formula; space group; measured; functional; calculated Eg [eV]
CaGe(PO4)2; C2/c; -; DD-r2SCANH with spin-orbit coupling; 8.67
SrSe11O23; Pm; -; DFT-HSE06; 4.43
Cs5Pb3F15; P63mc; -; DFT-HSE06; 2.80
tin dichloride (SnCl2); P3; SnCl2 (Pnma): band gap = 3.9 eV (300 K, diffuse reflectance); DFT-HSE06; 3.75